DFT results

Crystal & Space group & Case & measured & Method & Remark & Result \\
\hline
Na$_3$Ag$_2$AuF$_6$ & No. 12 & (001)-plane biaxial strain: -1.6% & - & MS-PBEl & - & calculated smallest direct gap 2.217 eV \\
Sc2AlGaW2O12 & P-3 & - & - & r²SCAN & - & volume 11 Å³/atom \\
ordered HfSe$_{1.5}$Te$_{0.5}$ & No. 156 & - & - & rVV10 & - & elastic constant C33 42.85 GPa; elastic constant C44 11.17 GPa; Poisson's ratio (Hill average) 0.238 \\
Sc$_2$Se$_2$Te & No. 71 & at 2 GPa & - & LDA & - & volume 24 Å³/atom \\
B11 TiAu & P4/nmm & +2.25% shear strain between [110] and [001] & - & HSE06 & - & calculated band gap 0.0 eV \\
ScGa$_2$N$_3$ & No. 44 & - & - & mTASK & - & mean electron mass 0.32 m_e \\
ZrSnTe & No. 129 & - & a = 4.061, c = 8.705 Å (single crystal, 300 K, single-crystal X-ray diffraction), density 7.826 g/cm³ (tetragonal, calculated from X-ray cell) & r²SCAN & - & lattice constant a 4.096 Å; lattice constant c 8.784 Å; density 7.607 g/cm³; mean distance to the nearest neighbour 3.013 Å \\
Sc$_5$Nb$_2$O$_{12}$ & No. 12 & (100)-plane biaxial strain: -0.5% & - & r²SCAN & - & density of states within about 0.4 eV of the Fermi level 0.060 states/eV per atom; energy relative to the unstrained cell 0.477 meV/atom; mean in-plane stress, positive in tension -1.358 GPa \\
Ca3AsBrCl2 & P4/mmm & on the lattice of Ca3SbBrCl2 & - & r2SCAN+D4 & - & static permittivity 14 \\
TiZrC & No. 156 & - & - & r²SCAN & - & volume 15 Å³/atom \\
C15 NbCo$_2$ & - & - & - & HSE06 & - & lowest optical phonon at the zone centre (negative if imaginary) -98.83 cm⁻¹ \\
ordered Ga$_{0.25}$Al$_{0.75}$As$_{0.25}$Sb$_{0.75}$ & No. 160 & +3% axial strain in the [1-100] direction & - & PBEsol & - & calculated band gap 0.0 eV \\
Sr$_2$IrH$_5$ & No. 107 & +1.2% axial strain in the [001] direction & - & DD-RSH-CAM & - & calculated smallest direct gap 1.648 eV \\
BiSAt & No. 11 & +4.5% axial strain in the [100] direction & - & r2SCAN+D3(BJ) & - & volume 37 Å³/atom \\
Rb$_2$CaI$_3$Cl & No. 71 & - & - & PBEsol & without LO-TO splitting & top optical phonon 286 cm-1 \\
HfTi3P4 & Pm-3m & on the lattice of HfZr3P4 & - & PBEsol+DMFT & - & largest lasting moment of a d shell in the paramagnet 0.236 μB; largest instantaneous moment of a d shell 1.621 μB; mass enhancement of the quasiparticles 1.253 \\